Calculated properties

## TaTlS₃ (Pnma)
DFT (PBE) results
lattice parameter along the a axis: 9.470 angstrom
lattice constant c: 14.701 angstrom
experiment: a = 9.228, b = 3.503, c = 14.209 Å (diffraction, on the paper's own axes)

## trirutile CoSb₂O₆
vdW-DF2 results
lattice parameter along the a axis: 4.798 angstrom
lattice constant c: 9.691 angstrom
experiment: a = 4.64, c = 9.25 Å (trirutile)